Calculations on a two-dimensional (2D) nanosheet of Sn4Se3STe4 (+2% equibiaxial in-plane strain) with r²SCAN+D3(BJ) (remark: doubtful) yield a workfunction of 5.8 eV. Calculations on Sc4MnGa3 (I4/mcm) with PBE yield an atomic volume of 19 Å^3/atom. Calculations on orthorhombic LaNiIn2 (Cmmm) ([001]–[100] shear strain: +2.25%) with PET-OMat-S (machine-learned potential) yield an elastic strain energy of 1.021 meV per atom and a shear stress of 0.590 GPa. With GFN1-xTB (tight binding), we obtain for W5S6Se4 (Cm) a computed minimum direct band gap of 1.865 eV. With r²SCAN+rVV10, we obtain for tetragonal Sn3ZnO4 (P4mm) a formation energy per atom of -1.4 eV atom⁻¹. With RPBE, we obtain for hexagonal Zr3NbN4 (P-6m2) a DOS near E_F (about ±0.2 eV) of 0.383 states/eV per atom. Calculations on monoclinic SiO2 (silicon dioxide) (C2/c) ([100] axis strained uniaxially by -1.5%) with PBEsol yield an atomic volume of 15 Å^3/atom. In the lab, unstrained SiO2 (P3221) shows a volume of 12.56 Å³/atom (diffraction). With GFN1-xTB (tight binding), we obtain for In2Ga3AlN6 (P3m1) a bulk modulus B of 91 GPa.